Computed values

When Mn<sub>3</sub>Ga [Pmm2] is calculated with DFT-HSE06, the net magnetic moment μ is 3.1 μ_B/atom. In experiments on Mn3Ga (D022, I4/mmm), the saturation moment per atom is 0.26 μB.
We ran DFT-HSE06 on In2Si2O7 [C2/m] and found that its cell volume per atom is 12 Å³/atom. In the lab, it shows a volume of 11.89 Å³/atom (300 K, diffraction).
When CaTiSiGeO<sub>7</sub> [P1] is calculated with DFT-PBEsol, the direction-averaged hole mass m<sub>h</sub> (harmonic mean) is 2.382 m₀.
When Au<sub>2</sub>AgSn [P4/mmm] is calculated with DFT-r2SCAN (remark: without LO-TO splitting), the top zone-centre optical mode is 152 cm⁻¹.